First-principles data

Crystal  Symmetry  Functional  Result  experiment
Na₆Si₂Se₇  #15  r2SCAN+rVV10  average volume per atom 25.1 Å^3/atom  volume 25.80 Å³/atom (diffraction)
YCuOSe  #129  PBEsol  ΔHf -2.02 eV per atom  -
phi-AgIn₂  -  r2SCAN  calculated density 8.33 g/cc; energy relative to the most stable decomposition products 19 meV per atom; energy of cohesion 2.60 eV per atom; electronic density of states at the Fermi level N(EF) 0.38 per eV per atom  -
Th₂Ru  #12  r2SCAN  G 32 GPa; Young's modulus E 82 GPa  -
Hg₇Cd₄PdTe₈S₄  #1  r2SCAN+rVV10  ΔHf -0.28 eV per atom  -
kesterite-type Cu₂ZnSiTe₄  -  r2SCAN+rVV10  G 28 GPa; Young's modulus E 73 GPa  -
Ta₅W₄  #139  r2SCAN  calculated density 17.87 g/cc; energy relative to the most stable decomposition products 8 meV per atom; energy of cohesion 8.05 eV per atom; electronic density of states at the Fermi level N(EF) 0.83 per eV per atom  -
Rh₂GaGe₂(101̄0)  #164  r2SCAN  γ_surf 1.13 J/m^2  -
Al7VW12O48  P1  HSE06  calculated electronic band gap 3.13 eV  -
Pd₃Tl₂S₂  #166  r2SCAN  G 16 GPa; Young's modulus E 45 GPa  -
CoNi₇Ge₈  #2  r2SCAN  G 70 GPa; Young's modulus E 181 GPa  -
CsBa₂Ta₃O₁₀  #123  r2SCAN  average volume per atom 15.6 Å^3/atom  -